Computed values

ordered In0.25Al0.75P0.25As0.75 in P3m1 by HSE → computed minimum direct energy gap 1.842 eV
BrClFH3Pb in Pnma by r2SCAN+rVV10 → computed minimum direct energy gap 2.949 eV
Ge2H6O2S in Cmcm, -1.5% uniaxial strain along [010] by rVV10 → computed minimum direct energy gap 2.708 eV
CaSn2Te3 in P-3m1 by B3LYP → computed minimum direct energy gap 1.600 eV, optical transition energy (median) 3.587 eV
GaNaSb in C2/m, on the lattice of NaGaAs by HSE → computed minimum direct energy gap 0.969 eV
HfO4Si in Cmmm by HSE → computed minimum direct energy gap 3.567 eV, Hill shear modulus 148.2 GPa, Young's modulus (Voigt–Reuss–Hill average) 376.6 GPa, isotropic Poisson ratio (VRH) 0.271, longitudinal sound speed in the polycrystalline material 7.947 km s⁻¹, polycrystalline transverse sound velocity 4.455 km s⁻¹; vs expt.: HfO4Si (I41/amd): Young's modulus = 297 GPa (powder, nanoindentation)
OSr2Te in P4/nmm, at 2 GPa by evGW0@r2SCAN → computed minimum direct energy gap 3.357 eV, optical transition energy (median) 7.287 eV
O10SSeSn2 in C2 by DD-r2SCANH → computed minimum direct energy gap 6.021 eV
Mg3Nb6O11 in P-3m1 by HSE → computed minimum direct energy gap 1.746 eV
ordered KAlSe1.5S0.5 in Pm by GGA-PBEsol → computed minimum direct energy gap 2.906 eV
FeNb2S6 in Cm by DSH → computed minimum direct energy gap 1.990 eV
Li2S2SiTe2Zn in C2 by LDA → computed minimum direct energy gap 1.639 eV
body-centered cubic Ag3O4P by HSE → computed minimum direct energy gap 1.934 eV, optical transition energy (median) 10.61 eV
CuF6Rb in R-3m by ωB97X → computed minimum direct energy gap 7.679 eV
orthorhombic S2Si, +2% uniaxial strain along [001], other dimensions held by HSE06+D3 → computed minimum direct energy gap 4.526 eV, strain energy 4.163 meV atom⁻¹, tension-positive uniaxial stress 2.611 GPa
GaIn3AlN5 in R3m, -1.5% uniaxial strain along [11-20] by optPBE-vdW → computed minimum direct energy gap 0.147 eV